Simulation summary

## lanthanum calcium oxyborate [Cm, monoclinic]
SCAN results
energy of formation: -3.25 eV per atom

## GaZr₂ [I4/mcm, tetragonal]
vdW-DF2 results
energy of formation: -0.33 eV per atom
experimental value: formation enthalpy = -160.2 kJ/mol, or -0.5535 eV/atom (powder, high-temperature direct synthesis calorimetry)

## lutetium nickel borocarbide [I4/mmm, tetragonal]
optB88-vdW results
energy of formation: -0.53 eV per atom

## MnNi [P4/mmm]
BLYP results
energy of formation: -0.16 eV per atom

## hexagonal chromium monohydride
DFT-HSE06 results
energy of formation: 0.01 eV per atom
experimental value: formation enthalpy = -6 kJ/mol, or -0.031 eV/atom (298 to 423 K)

## Cu2Sb [P4/nmm]
r2SCAN+rVV10, corrected for spin-orbit coupling results
energy of formation: 0.03 eV per atom
experimental value: formation enthalpy = -12 kJ/mol (thermochemical compilation)

## lanthanum oxysulfate [C2/c, monoclinic]
revPBE results
energy of formation: -2.54 eV per atom

## rhombohedral antimony(III) telluride [R3̄m, rhombohedral]
r2SCAN-L results
energy of formation: -0.12 eV per atom
experimental value: formation enthalpy = -56.49 kJ/mol (273 K, metal solution calorimetry)

## uranium trialuminide [Pm3̄m, cubic]
RPBE results
energy of formation: -0.18 eV per atom
experimental value: formation enthalpy = -114.2 kJ/mol, or -0.2959 eV/atom (cubic, 298 K)

## Cs2MgSn3Se8 [P212121]
PBE0 results
energy of formation: -0.87 eV per atom

## Ruddlesden–Popper Ti₂Sr₃O₇
revTPSS results
energy of formation: -3.17 eV per atom

## nickel monoboride [Cmcm, orthorhombic]
r2SCAN+D3 results
energy of formation: -0.26 eV per atom
experimental value: formation enthalpy = -46.4 kJ/mol (orthorhombic, 298 K)

## 6H-B phase of NiBa₃Sb₂O₉
PBE+U results
energy of formation: -2.29 eV per atom

## Re₃B [Cmcm, orthorhombic]
BLYP results
energy of formation: -0.12 eV per atom

## rutile tin dioxide [P4₂/mnm, tetragonal]
LAK results
energy of formation: -1.85 eV per atom
experimental value: formation enthalpy = -580.7 kJ/mol (tetragonal, 298 K)

## B20 FeGe [P213]
r2SCANh results
energy of formation: 0.16 eV per atom

## perovskite neodymium scandate
revTPSS results
energy of formation: -3.55 eV per atom

## La3CuGeSe7 [P63]
r2SCAN0 results
energy of formation: -1.79 eV per atom

## potassium metasilicate [P2₁/c, monoclinic]
HSEsol results
energy of formation: -2.46 eV per atom
experimental value: K2SiO3 (phase not stated): formation enthalpy = -372.5 kcal/mol (298 K)

## beta-manganese(II) sulfide
BEEF-vdW results
energy of formation: -0.82 eV per atom
experimental value: formation enthalpy = -47.6 kcal/mol, or -1.03 eV/atom (β, sphalerite, 298 K)

## InGdBa₂Te₅ [Cmc2₁, orthorhombic]
BLYP results
energy of formation: -1.40 eV per atom

## cubic cobalt(II) oxide [Fm3̄m, cubic]
r2SCAN+D3 results
remark: D3 may have made this false
energy of formation: -1.10 eV per atom
experimental value: formation enthalpy = -237.9 kJ/mol

## MoAg₂I₄O₁₄ [C2/c, monoclinic]
DFT (LDA) results
energy of formation: -0.85 eV per atom

## hydrogen trititanate [C2/m, monoclinic]
vdW-DF3-opt2 results
energy of formation: -2.63 eV per atom